First-principles data

* MgGa2TiO6 (R3, rhombohedral): MACE-MPA-0 (machine-learned potential) volume per atom 10.3 A^3/atom
* In3Ga5Se5S3 (P3m1, trigonal), -0.75% biaxial strain in the (0001) plane: HSE06+D3(BJ) calculated E_g (direct) 1.796 eV, strain energy per atom 1.022 meV/atom, mean biaxial stress (tension positive) -0.909 GPa
* Cd3Zn2STe4 (Cm, monoclinic), -3.6% biaxial strain in the (010) plane, other dimensions held: PBEsol+D3(BJ) calculated band gap E_g 0.87 eV
* Y2N (R-3m, rhombohedral): DFT-PBEsol lowest zone-center optical phonon frequency (negative if imaginary) 138.9 cm⁻¹, basal-plane ρ_e-ph at 300 K 29.61 μΩ cm, c-axis resistivity due to electron-phonon scattering at 300 K 99.48 μΩ cm, electron-phonon coupling constant λ 0.386, electron mean free path at 300 K 4.358 nm
* PbSn2HgTe4 (P2/m): vdW-DF3-opt1 volume per atom 31.0 A^3/atom
* Ac2SeSBr2 (P-4m2, tetragonal), +1.5% biaxial strain in the (001) plane: DFT-HSE06 calculated E_g (direct) 4.138 eV
* Bi2O2Te (I4/mmm, tetragonal): SevenNet-0 (machine-learned potential) (remark: without LO-TO splitting) highest Γ-point phonon frequency 309 cm⁻¹
* HfZrMoIr (P4mm, tetragonal): DFT-PBEsol (remark: without LO-TO splitting) highest Γ-point phonon frequency 218 cm⁻¹
* CaHg2Cd2S5 (Imm2, orthorhombic): DFT-PBEsol average electron effective mass 0.12 m_e
* GePtS2Se2 (Imm2, orthorhombic): PET-OMat-S (machine-learned potential) modulus of rigidity (Hill average) 29.87 GPa, E_VRH 73.53 GPa, Poisson's ratio (Voigt–Reuss–Hill average) 0.231, speed of sound (longitudinal, polycrystalline) 3.732 km s⁻¹, polycrystalline shear wave velocity 2.208 km s⁻¹, Debye temperature from elastic wave velocities 259.4 K
* K2AuCuTe2 (C2/m, monoclinic): PET-OMat-S+D3(BJ) (machine-learned potential) lowest zone-center optical phonon frequency (negative if imaginary) 17.52 cm⁻¹
* PbSbO2Br (P21/m): DFT-HSE06 volume per atom 23.2 A^3/atom
* MgGa2Te3Se (P1, triclinic): M06 calculated E_g (direct) 2.888 eV
* RbAgS (P6_3/mmc, hexagonal): DFT-HSE06 calculated E_g (direct) 1.343 eV
* Mg2Zn3S2Te3 (R3m): DFT-r2SCAN hole effective mass (harmonic mean over directions) 0.331 m_e
* ZnAl2SnO6 (R3): MACE-MPA-0 (machine-learned potential) lowest zone-center optical phonon frequency (negative if imaginary) 135.5 cm⁻¹
* Mn3WV8 (P-4m2): DFT-r2SCAN (remark: doubtful) calculated band gap E_g 0.00 eV
* YRhAuIn (Pmmm, orthorhombic): DFT-PBEsol lowest zone-center optical phonon frequency (negative if imaginary) 44.55 cm⁻¹
* BeZn5SSe5 (Pm, monoclinic), at 0.5 GPa: DFT-PBEsol static relative permittivity 9.7
* S (C222_1, orthorhombic), +0.75% biaxial strain in the (001) plane: r²SCAN+D3(BJ) volume per atom 25.1 A^3/atom [lab value: unstrained S (Fddd): volume 25.76 Å³/atom (298 K, diffraction)]
* AgAlSiTeSe3 (P1, triclinic): DFT-HSE06 (remark: doubtful: it includes the strain energy of another functional's geometry) AgAlSiTe4–AgAlSiSe4 mixing energy (I-4 endmembers as reference) 9.063 meV/atom
* MgHgSe2 (I-42d, tetragonal), +2% uniaxial strain along [001]: DFT-HSE06 calculated E_g (direct) 1.632 eV, strain energy per atom 1.007 meV/atom, stress along the uniaxial loading direction (positive for tension) 0.597 GPa
* Pd6Ge2Si (P-6): MACE-MPA-0 (machine-learned potential) enthalpy of formation -0.59 eV/atom
* NiMoO3 (R-3, rhombohedral): v2-sregTM magnetic moment per atom 0.21 Bohr magnetons per atom